MgCu2GeTe4 (space group I-42m), at 6 GPa / hybrid DFT (HSE06) / calculated band gap: 1.05 eV
Ag2TeS (space group Cmc21) / DFT (r2SCAN) / formation energy: -0.05 eV/atom
La2HfZn3In6 (space group C2/m) / WC / density of states within about 0.4 eV of the Fermi level: 0.456 states/eV per atom
BeCdSSe (space group Pmm2) / PET-OMAD-S (machine-learned potential) / bulk modulus: 68 GPa
SnPbSi2O8 (space group Cmmm) / r2SCAN+rVV10 / electron effective mass: 0.26 m_e
MgHg2Cd2S5 (space group Imm2), on the lattice of MgHg2Zn2S5 / hybrid DFT (HSE06) (remark: without LO-TO splitting) / highest zone-center phonon: 409 cm-1
CoTeI (space group Pmmn) / optB88-vdW / density of states within about 0.2 eV of the Fermi level: 0.454 states/eV per atom
MgHgS2 (space group Pmc21) / DFT (r2SCAN) (remark: without LO-TO splitting) / highest zone-center phonon: 349 cm-1
3R-AgAlO2 / LC-ωPBE / calculated smallest direct gap: 9.108 eV
ZrTeHBr (space group R3m) / SevenNet-0+D3(BJ) (machine-learned potential) / lowest optical phonon at the zone centre (negative if imaginary): 65.65 cm⁻¹
corundum-type In2O3, +1.5% biaxial strain in the (11-20) plane, other dimensions held / DFT-PBEsol (remark: without LO-TO splitting) / highest zone-center phonon: 561 cm-1 [experimental value: In2O3 (R-3c): highest zone-centre phonon 590 cm⁻¹ (the highest Raman-active mode, of Eg symmetry, at room temperature, by Raman scattering, on a powder)]
Hf2N2S (space group Immm) / DFT (r2SCAN) / volume: 16.4 Å³/atom